Simulation summary

Measurements on F3ISn2 (Cmcm) find a volume of 22.97 Å³/atom (diffraction). Calculations on orthorhombic F₃ISn₂ in Cmcm with PET-MAD-S 1.6 (machine-learned potential) yield a volume of 22.9 Å^3/atom.

In the lab, unstrained B4Rh5 (hexagonal, P63/mmc) shows a = 3.306, c = 20.394 Å and a density of 9.6 g/cm³ (theoretical density). Calculations on hexagonal B₄Rh₅ in P6₃/mmc ((101̄0) biaxial strain, ε = +1.2%) with DFT (PBEsol) yield a c-axis lattice parameter of 20.33 Å, a crystallographic density Dx of 9.601 g cm⁻³, a mean nearest-neighbour distance of 2.105 Å, a shortest Rh–X distance (X in the first shell) of 2.056 Å, a maximum first-shell Rh–neighbour separation r_max of 2.298 Å and a strain perpendicular to the (101̄0) plane of -1.384 %.

Calculations on orthorhombic ordered MoS₁.₅Te₀.₅ in Imm2 (under uniaxial strain of -0.8% in the [100] direction) with PET-MAD-S 1.6+D3(BJ) (machine-learned potential) yield a volume of 19.8 Å^3/atom.

Experimentally, unstrained LiCl (NaCl structure, Fm-3m) has a band gap of 9.4 eV. With PBE+D3(BJ), we obtain for cubic lithium chloride (LiCl) in Fm3̄m (cell parameters taken from LiBr) a calculated VBM–CBM gap of 5.58 eV.

With rVV10, we obtain for monoclinic ordered Sn₀.₂₅Ge₀.₇₅Se₀.₇₅Te₀.₂₅ in Pm a calculated smallest valence-to-conduction band gap at the same k-point of 0.504 eV.

With MACE-MPA-0 (machine-learned potential), we obtain for orthorhombic In₃Na₅O₄ in Pmm2 (under uniaxial strain of +1% in the [010] direction) a volume of 18.3 Å^3/atom.

Calculations on orthorhombic CdS₄Sc₂ in Ama2 with DFT (PBE) yield a harmonic average of the effective mass of holes over crystal directions of 0.612 m_0.

Calculations on InGaAlP3 in P3m1 with DFT (r2SCAN) yield a heat of formation of -0.51 eV per atom.

With DFT (PBEsol), we obtain for tetragonal CMoSi in I4mm a near-Fermi-level density of states (DOS, window half-width ≈ 0.2 eV) of 0.403 states/eV per atom and a ⟨vF⟩ of 4.799 10⁵ m/s.

Calculations on tetragonal ordered AlP₀.₂As₀.₈ in I4̄ with MACE-MPA-0 (machine-learned potential) yield a G_Hill of 37.58 GPa, a VRH Young's modulus of 98.64 GPa, a c11 of 128.6 GPa, a c12 of 61.94 GPa, a c13 of 71.72 GPa and a c33 of 120.9 GPa.

With PET-OMAD-S (machine-learned potential), we obtain for tetragonal SbSe₃ in P4/mmm (cell parameters taken from AgSe₃) a c44 of 3.47 GPa and a VRH Poisson's ratio of 0.416.

With WC, we obtain for tetragonal GdP₂Pd₂ in I4/mmm (remark: doubtful) a near-Fermi-level density of states (DOS, window half-width ≈ 0.2 eV) of 0.357 states/eV per atom and a spin polarisation near the Fermi level of -17.39 %.